{"formula": "HgMnF₄", "sg": "I4/mcm", "xc": "PBE+U", "largest spin moment on one atom [μB]": 4.690}
{"formula": "thiospinel MnSc₂S₄", "case": "+0.8% uniaxial strain along [001]", "xc": "PBE", "largest spin moment on one atom [μB]": 4.069, "energy relative to the unstrained cell [meV/atom]": 0.209, "uniaxial stress, positive in tension [GPa]": 0.421, "experiment": "unstrained MnSc2S4 (cubic spinel, Fd-3m): ordered moment = 5.27 μB (single crystal, for Mn, 1.38 K, single-crystal neutron diffraction refinement)"}
{"formula": "VTiMn₂O₆", "sg": "P1̄", "xc": "PBE+U", "largest spin moment on one atom [μB]": 4.600}
{"formula": "FeTl₄F₇", "sg": "F4̄3m", "xc": "r2SCAN", "largest spin moment on one atom [μB]": 4.290}
{"formula": "Nb₂PbMn₂O₉", "sg": "Cmc2₁", "xc": "r2SCAN", "largest spin moment on one atom [μB]": 3.810}
{"formula": "ordered MnSe₀.₅Te₀.₅", "case": "2D sheet", "xc": "HSE06", "largest spin moment on one atom [μB]": 2.885}
{"formula": "Mn₁₆Ta₆Si₇", "sg": "R3̄m", "xc": "PBE", "largest spin moment on one atom [μB]": 1.810}
{"formula": "CdEu₂B₂O₆", "sg": "C2/m", "xc": "PBE+U", "largest spin moment on one atom [μB]": 6.740}
{"formula": "Sr2TiMnO6", "sg": "Fm-3m", "case": "+1.2% biaxial strain in the (001) plane", "xc": "LDA", "largest spin moment on one atom [μB]": 2.509, "energy relative to the unstrained cell [meV/atom]": 3.792, "mean in-plane stress, positive in tension [GPa]": 4.831}
{"formula": "Cu₂Pb₃CdO₆", "sg": "P4mm", "xc": "LDA", "remark": "doubtful", "largest spin moment on one atom [μB]": 0.001}
{"formula": "Mn₂K₄Cs₂O₇", "sg": "Pc", "xc": "PBE+U", "largest spin moment on one atom [μB]": 2.880}
{"formula": "Mn₃CdLi₂O₈", "sg": "R3̄m", "case": "+3% biaxial strain in the (11-20) plane, other dimensions held", "xc": "PBE", "largest spin moment on one atom [μB]": 2.522, "mean in-plane stress, positive in tension [GPa]": 5.628}
{"formula": "VW3S7Se", "sg": "P3m1", "xc": "LDA", "remark": "doubtful: the smearing may have much effect on the result", "largest spin moment on one atom [μB]": 0.029}
{"formula": "Ag₃V₄LuO₁₂", "sg": "C2/m", "xc": "PBE+U", "largest spin moment on one atom [μB]": 0.990}
{"formula": "Fe₂Sr₂O₅", "sg": "Cc", "xc": "PBE+U", "largest spin moment on one atom [μB]": 4.210, "experiment": "Fe2Sr2O5 (Pnma): ordered moment = 4.5 μB (for Fe, 77 K)"}
{"formula": "MnGeN2", "sg": "P3m1", "case": "+2% biaxial strain in the (0001) plane", "xc": "HSEsol", "remark": "not the ground state", "largest spin moment on one atom [μB]": 4.305, "experiment": "unstrained MnGeN2 (Pna21): ordered moment = 3.5 μB (for Mn, 298 K)"}
{"formula": "SnCo₂PO₇", "sg": "Cm", "xc": "PBE+U", "largest spin moment on one atom [μB]": 2.940}
{"formula": "Ba2MnAlF9", "sg": "P21", "xc": "r2SCAN", "largest spin moment on one atom [μB]": 4.590}
{"formula": "Pt₂GdGe", "sg": "Pnma", "xc": "PBE+U", "largest spin moment on one atom [μB]": 6.900}
{"formula": "SnVS₄", "sg": "P3m1", "xc": "r2SCAN", "largest spin moment on one atom [μB]": 1.224}
{"formula": "Ni₁₆Eu₆Si₇", "sg": "Fm3̄m", "xc": "PBE+U", "largest spin moment on one atom [μB]": 6.740}
{"formula": "CrGe₉O₂₀", "sg": "C2/m", "xc": "r2SCAN", "largest spin moment on one atom [μB]": 2.100}
{"formula": "IrTiBr₆", "sg": "C2/c", "xc": "PBE+D3(BJ)", "largest spin moment on one atom [μB]": 0.744, "energy relative to the C2 order [meV/atom]": -22.98}
{"formula": "TiMnRbF₇", "sg": "Cmcm", "xc": "PBE+U", "largest spin moment on one atom [μB]": 4.680}
{"formula": "Al₃Co₂La", "sg": "Cmcm", "xc": "PBE", "largest spin moment on one atom [μB]": 0.000}
{"formula": "NiNa₂O₆", "sg": "R3̄", "xc": "PBE", "remark": "doubtful", "largest spin moment on one atom [μB]": 0.582}
{"formula": "FeI₂", "case": "2D sheet, -2.4% biaxial strain in its plane", "xc": "HSE03", "largest spin moment on one atom [μB]": 3.564}
{"formula": "Cr₂FeO₄", "sg": "Fd3̄m", "xc": "LDA", "largest spin moment on one atom [μB]": 3.379}
{"formula": "GdAgSi2", "sg": "C2/m", "xc": "PBE+U", "largest spin moment on one atom [μB]": 6.930}
{"formula": "MnGeS2", "sg": "C2/m", "xc": "WC", "largest spin moment on one atom [μB]": 4.135}
{"formula": "Co₁₂Cd₂Si₇", "sg": "P6̄", "xc": "PBE", "largest spin moment on one atom [μB]": 0.720}
{"formula": "CrNaSe₂", "sg": "R3̄m", "case": "+3% biaxial strain in the (0001) plane", "xc": "LDA", "largest spin moment on one atom [μB]": 2.924, "energy relative to the unstrained cell [meV/atom]": 12.64, "mean in-plane stress, positive in tension [GPa]": 3.422, "experiment": "unstrained CrNaSe2 (R-3m): ordered moment = 2.3 μB (for Cr, neutron diffraction)"}